DFT results

1. TiAl2 (I41/amd): SevenNet-l3i5 (machine-learned potential) formation energy -0.47 eV per atom
2. C10H10F4N2Zn (P21/c): r2SCAN+D3(BJ) formation energy -0.56 eV per atom
3. W3Sr2O8 (C2/m): r2SCAN volume 13.4 Å³ per atom
4. MoRb2F6 (P-3m1), at the lattice parameters of Cs2MoF6: r2SCAN (remark: doubtful: the cells may be in different spin or electronic states, so their differences needn't come from the stated change) density of states within about 0.2 eV of the Fermi level 0.904 states/eV per atom, spin polarisation near the Fermi level 100 %, largest spin moment on one atom 1.742 μB
5. RbSrRhF6 (F-43m): HSE06 volume 15.1 Å³ per atom
6. GaAgSTe (R3m): HSE12 calculated band gap 1.03 eV
7. C20H14S2 (P21/c), at 2 GPa: TASK electron effective mass 2.35 electron masses
8. SnY4Te4 (C2/m), +0.75% biaxial strain parallel to (100): MACE-MPA-0 (machine-learned potential) energy relative to the unstrained cell 0.785 meV/atom, mean in-plane stress, positive in tension 0.500 GPa
9. HfCdF6 (P-3): PBEsol formation energy -3.01 eV per atom
10. AlInCu2O4 (P2/m): SevenNet-l3i5 (machine-learned potential) volume 12.1 Å³ per atom
11. RuMn5 (Amm2): v2-sregTM density of states within about 0.2 eV of the Fermi level 1.251 states/eV per atom
12. C12H4Br4O2 (P21/c), external pressure of 2 GPa: HSE06+D3(BJ) calculated band gap 1.48 eV
13. Mo3TaSe3Te5 (P3m1): rev-vdW-DF2 density of states within about 0.4 eV of the Fermi level 0.298 states/eV per atom
14. scheelite-type barium molybdate (I41/a), +1.5% biaxial strain parallel to (001): r2SCAN volume 17.0 Å³ per atom; vs experimental value: unstrained BaMoO4 (I41/a): volume 16.67 Å³/atom (298 K, diffraction)
15. CH3N3O2Se (P-1): mBJ calculated band gap 4.71 eV
16. Al6Se5S (P3m1), external pressure of 1 GPa: r2SCAN+D3(BJ) volume 23.5 Å³ per atom
17. Ag5Ge (Amm2): PBEsol volume 16.8 Å³ per atom
18. C18H10Br2N2O4 (P21/c), external pressure of 1 GPa: r2SCAN+D3(BJ) (remark: doubtful: the cell's symmetry or starting geometry may have kept it from a lower structure) calculated band gap 0.00 eV
19. Sn3Au3CuAg (P3m1), -3% biaxial strain parallel to (10-10): vdW-DF2 density of states within about 0.2 eV of the Fermi level 0.384 states/eV per atom
20. FeHfAs (P-62m): HSE06 (remark: not the ground state) density of states within about 0.2 eV of the Fermi level 0.395 states/eV per atom, spin polarisation near the Fermi level 44.43 %, largest spin moment on one atom 2.795 μB
21. TiLaSbO6 (P312): HSE06+BSE (remark: doubtful) binding energy of the lowest direct exciton 0.979 eV, energy of the lowest bright exciton 3.870 eV, refractive index at 589 nm with excitons 2.106
22. Hf2ZrSiO8 (P-42m): LDA (remark: doubtful) hole mass (harmonic mean over directions) 2.748 m_e
23. Cu2LuSi (Cmcm), -1% biaxial strain parallel to (100): PET-OMat-S (machine-learned potential) energy relative to the unstrained cell 1.637 meV/atom, mean in-plane stress, positive in tension -1.686 GPa
24. SnPt2O6 (C2/m): r2SCAN+D3(BJ) (remark: doubtful) hole mass (harmonic mean over directions) 2.347 m_e
25. Cu6NiGe (P-6m2): SevenNet-l3i5 (machine-learned potential) lowest optical phonon at the zone centre (negative if imaginary) 88.53 cm⁻¹
26. C4H4Cl2HgN2O (P21/c), external pressure of 3 GPa: HSE06+D3 volume 11.8 Å³ per atom; vs experimental value: C4H4Cl2HgN2O (P21/c) at ambient pressure: volume 13.60 Å³/atom (295 K, diffraction)
27. GeGaSbSe (P3m1): BLYP+D3 (remark: doubtful: it relaxed to a cell whose proportions differ from the given one's by over 8%) lowest optical phonon at the zone centre (negative if imaginary) 51.72 cm⁻¹
28. AgH4WNSe4 (I-4): TASK calculated band gap 1.82 eV
29. PbLa2I2 (R-3m): rev-vdW-DF2 shear modulus (Hill average) 11.56 GPa, Young's modulus (Hill average) 29.34 GPa, elastic constant C11 48.45 GPa, elastic constant C12 14.64 GPa, elastic constant C13 12.03 GPa
30. AlNi4Nb (F-43m): RPA@r2SCAN formation energy -0.28 eV per atom
31. NiCoCl6 (P-31m): MS2 magnetic moment 0.12 μB per atom
32. GaLiC (P63/mmc): PET-OMAD-S (machine-learned potential) elastic constant C44 22.08 GPa, Poisson's ratio (Hill average) 0.264, longitudinal speed of sound in a polycrystal 5.951 km/s, transverse speed of sound in a polycrystal 3.371 km/s, elastic Debye temperature 483.9 K